First-principles data

| Crystal | Symmetry | Theory | Remark | Computed electronic band gap [eV] | lab value |
|---|---|---|---|---|---|
| monoclinic Sr2CaTeO6 | P21/c | HSE06 | - | 5.39 | band gap = 3.75 eV (monoclinic double perovskite, ceramic, UV-vis diffuse reflectance) |
| orthorhombic TbScS3 | Pnma | HSE06 | 4f levels left out | 2.75 | - |
| tetragonal AuInSe2 | I-42m | r²SCAN | - | 1.85 | - |
| monoclinic CuNbO3 | C2/m | HSE06 | - | 1.97 | band gap = 2.0 eV (approximate value) |
| BaIn2Sb4 | Pnma | HSE06 | - | 0.56 | band gap = 0.1 eV (approximate) |
| orthorhombic Ag2HgGeSeS3 | Pmn21 | HSE06 | - | 1.10 | - |
| tetragonal TiRh | - | r2SCAN+rVV10 | - | 0.00 | TiRh (phase not stated): band gap = 0 eV (a metal, no gap) |
| orthorhombic Zn2GaO2N | Cmc21 | B3LYP | - | 2.86 | - |
| hexagonal MoTeSe | P63mc | HSE06 | - | 1.10 | - |
| rhombohedral Hg3In2S6 | R3 | G0W0 with spin-orbit coupling | - | 1.60 | - |
| orthorhombic CrTaO4 (chromium tantalate) | Cmmm | HSE06 | - | 2.69 | CrTaO4 (alloy, P42/mnm): band gap = 2.82 eV (UV-vis diffuse reflectance) |
| hexagonal NaMo3Se3 | P63/m | HSE06 | - | 0.00 | - |